First-principles data

| Compound | Space group | measured | Functional | Remark | Result |
|---|---|---|---|---|---|
| Pb2SrHf2O7 | I4/mmm | - | HLE16 | - | harmonic average of the effective mass of holes over crystal directions 1.373 m₀ |
| SrCO3 | R3m | SrCO3 (Pnma): shear modulus 31 GPa (Brillouin scattering) | PBEsol | - | harmonic average of the effective mass of holes over crystal directions 1.780 m₀; isotropic shear modulus μ (Hill approximation) 31.76 GPa; E_Hill 80.17 GPa; elastic modulus C11 152.6 GPa; elastic modulus C12 47.02 GPa |
| cubic CsRbZnTe | F-43m | - | TASK | - | harmonic average of the effective mass of holes over crystal directions 1.014 m₀ |
| monoclinic AgZnGaS3 | Cm | - | PBEsol | doubtful | harmonic average of the effective mass of holes over crystal directions 1.054 m₀ |